According to r²SCAN, tetragonal Cu1 Mn2 Na1 P2 (space group I4mm) has a formation energy from the elements of -0.46 eV/atom.
According to r²SCAN+U, orthorhombic Bi1 Fe2 Li1 O6 (space group Fdd2) has a formation energy from the elements of -1.42 eV/atom.
According to r²SCAN, monoclinic yttrium niobate has a G-modulus of 63.2 GPa and a Young's modulus E of 166 GPa.
At the PBEsol+DMFT at 600 K with U = 5.6 eV, J = 0.76 eV and a fixed double counting, paramagnetic level, Ti2Fe3Si (space group P63/mmc) (u: 5.6, j: 0.76, double counting: fixed, kelvin: 600) shows a PM-state E_gap (DMFT) of 0.0 eV, a m*/m_band (DMFT) of 2.0, a γ per formula unit (DMFT) of 73.4 mJ/(mol K²), a largest persistent on-site moment along one axis in the paramagnetic DMFT solution of 0.8 Bohr magnetons and a largest instantaneous local magnetic moment along one axis from DMFT of 1.89 Bohr magnetons.
At the GGA-PBE level, rhombohedral Cs3 Cu1 Se2 (space group R3̄c) shows a calculated density of 3.85 g/cm^3, a ΔE vs. competing phases of -37 meV/atom and an E_coh per atom of 2.75 eV/atom.
At the r²SCAN level, tetragonal Be1 Li1 N1 (space group I4̄m2) shows a formation energy from the elements of -0.51 eV/atom.
According to HSE, hexagonal In1 O11 Sr2 Ta3 (space group P6₃/m) has a volume of 12.4 A^3/atom.
According to DFT-LDA, hexagonal Ag1 K1 S1 (space group P6₃/mmc) (compare: structure) has a LDA equilibrium volume of 22.83 A^3/atom and a formation energy in the local density approximation of -0.706 eV/atom.
At the HSE level, tetragonal Cl6 Cs2 Na1 Pd1 (space group I4/mmm) shows a calculated band gap of 1.29 eV.
At the HSE level, rhombohedral Hg2 Mn1 O6 Te1 (space group R3̄) shows a largest atomic magnetic moment of 4.29 Bohr magnetons, a magnetization of 0.00 T and an energy by which FM order is favored over the best competing order of -11 meV per magnetic atom.
Measurements on BeAl2O4 (Pnma) find a volume of 8.16 Å³/atom (diffraction). At the PBE0 level, BeAl2O4 (space group P63mc) shows a volume of 8.1 A^3/atom.
At the r²SCAN+rVV10 level, Na2TiS3 (space group C2/m) shows a magnetic moment of 0.00 μ_B/atom.